PBEsol run on IrNi6Ag [Fmmm] finished: net spin moment = 0.48 Bohr magnetons per atom
PBEsol run on indium tin antimonide InSnSb [P3m1, no. 156], (11-20) slab, 8.6 Å film finished: calculated Eg = 0.00 eV
r²SCAN run on RhCu2Al3 [P4/mmm], (101) surface, 11.4 Å film finished: electron work function = 4.38 eV
PBEsol run on intermetallic Pd5Au2Zn2(0 1 0) slab [C2/m, no. 12], 7.9 Å film (remark: doubtful) finished: N(E) within ~0.2 eV of EF = 0.473 states/eV per atom
r²SCAN+D3(BJ)-ATM run on ZrCuAl [P-62m], (10-10) surface, 17.0 Å film finished: surface energy σ = 2.40 J m-2
r²SCAN run on tantalum molybdenum nitride Ta5MoN6 [P31m, no. 157], As(N) (next to 5 Ta), 1 in 18 finished: N(E) within ~0.4 eV of EF = 0.285 states/eV per atom
HISS+SOC run on Ca2O6SbSc(0 1 0) slab [P21/c, no. 14], 8.5 Å film finished: calculated direct gap Eg,dir = 4.680 eV
PBEsol run on RaI4 [P-1], (100) surface, 17.4 Å film finished: E_vac − E_CBM = 4.04 eV
r²SCAN run on ClF2K(11-20) slab [R-3m, no. 166], 6.5 Å film finished: E_vac − E_CBM = 2.93 eV
HSE12 run on CdSe4TeZn4 [Cm, no. 8] finished: calculated maximum bandgap in the neighbourhood of the Fermi energy = 0.941 eV, calculated electronic gap between occupied and empty levels = 0.941 eV
r²SCAN run on lanthanum palladium gallium nitride LaPdGaN [P4/nmm, no. 129], neutral v(Pd), 32-atom cell finished: average outward relaxation of the first-neighbor shell around the defect = -0.063 angstrom, largest displacement magnitude among host-lattice atoms = 0.069 angstrom
PET-OMat-S (machine-learned potential) run on antiperovskite AsCr3N finished: mean atomic volume = 11.3 Å³/atom; vs measured: volume 11.59 Å³/atom (diffraction)
PET-OMat-S (machine-learned potential) run on AsBa2Ni2P3V2 [C2, no. 5] finished: incompressibility = 69 GPa
rVV10 run on ZrNb2MoS8 [Imm2] finished: spin polarisation in the vicinity of the Fermi level = -6.90 %, largest atomic spin magnetic moment = 0.382 Bohr magnetons
EAM (force field) run on intermetallic Fe4Co3(1 0 0) slab [I4/mmm, no. 139], 5.6 Å film finished: surface energy σ = 1.93 J m-2
HSE06 run on Hf3ZrFe4Cu2 [P1] (remark: doubtful: it includes the strain energy of another functional's geometry) finished: E_mix (ref. Zr2Fe2Cu and Hf2Fe2Cu, both C2/c) = 0.161 meV atom⁻¹